Computed values

At the r²SCAN level, hexagonal LiTcIr2 (P-6m2) shows a ΔEf of -0.21 eV/atom.

According to r²SCAN+U, monoclinic TlMoF6 (C2/m) has a ΔEf of -2.54 eV/atom.

At the GGA-PBEsol level, FeTi2S5 (Cmcm) shows a ΔEf of -1.09 eV/atom.

According to HSEsol, FrKAu2Cl6 (P1) has a ΔEf of -1.09 eV/atom.

According to r²SCAN, tetragonal Na2ZnH4 (I-42d) has a ΔEf of -0.22 eV/atom.

According to r²SCAN+rVV10, monoclinic CsSb3F10 (C2/m) has a ΔEf of -2.56 eV/atom.

At the r²SCAN level, monoclinic CsHSO4 (P2_1) shows a ΔEf of -1.68 eV/atom. In experiments on CsHSO4 (P21/c), the formation enthalpy is -1158.1 kJ/mol (298 K).

At the HSEsol level, monoclinic AgBr2 (C2/m) shows a ΔEf of -0.29 eV/atom.

According to GGA-PBEsol, rhombohedral CdPoO3 (R3c) has a ΔEf of -1.08 eV/atom.

According to r²SCAN, orthorhombic SrZnAs2 (Pnma) has a ΔEf of -0.83 eV/atom.

According to r²SCAN, hexagonal MgNbVB6 (P-6m2) has a ΔEf of -0.58 eV/atom.

According to r²SCAN, rhombohedral KHgF3 (R3c) has a ΔEf of -2.16 eV/atom.

According to optB86b-vdW, demicheleite-(Br) (BiSBr) has a ΔEf of -0.59 eV/atom. Experiment gives BiSBr (Pnma) a formation enthalpy of -168.2 kJ/mol (powder, 298 K, decomposition pressure measurements).

According to HSE06+D3, tetragonal CsAgCl3 (I4/mmm) has a ΔEf of -1.25 eV/atom.

At the r²SCAN+U level, triclinic CoWO4·H2O (P-1) shows a ΔEf of -1.63 eV/atom.

At the r²SCAN level, InCr5S8 (Cm) shows a ΔEf of -0.98 eV/atom.

At the r²SCAN+U level, LiMnMo2O8 (P-1) shows a ΔEf of -2.02 eV/atom.

According to HSE, cubic TlHgF3 (Pm-3m) has a ΔEf of -1.60 eV/atom.

According to r²SCAN+rVV10, Ni3Tl2S2 (R-3m) has a ΔEf of -0.36 eV/atom.

At the r²SCAN+rVV10 level, KOsO2F2 (C2221) shows a ΔEf of -1.98 eV/atom.

At the GGA-PBE level, cubic NbRhSb (F-43m) shows a ΔEf of -0.34 eV/atom.

According to r²SCAN+U+rVV10, orthorhombic RbMnO2 (Pmmn) has a ΔEf of -1.87 eV/atom.

At the r²SCAN level, orthorhombic Ba5SrO2(CO4)2 (Pmc2_1) shows a ΔEf of -2.54 eV/atom.

According to r²SCAN+U+rVV10, MoPoCl2 (C2/m) has a ΔEf of -0.84 eV/atom.

According to r²SCAN, tetragonal Sr2BiH (P4/mmm) has a ΔEf of -0.89 eV/atom.

According to r²SCAN+D4, YBr (C2/m) has a ΔEf of -1.41 eV/atom.

At the r²SCAN level, tetragonal Zr2CuGa8 (P4/mmm) shows a ΔEf of -0.34 eV/atom.

At the HSEsol level, RbPbF3 (I4/mcm) shows a ΔEf of -2.52 eV/atom.

According to r²SCAN, cubic Gd3In (Pm-3m) has a ΔEf of -0.38 eV/atom.

According to r²SCAN+U+rVV10, Mn9Al2Si8O24(OH)8 (P-1) has a ΔEf of -2.43 eV/atom.

At the GGA-PBE level, Sc3IrC (Pm-3m) shows a ΔEf of -0.53 eV/atom.

According to r²SCAN+D4, triclinic NH2S3Cl4 (P1) has a ΔEf of -0.20 eV/atom.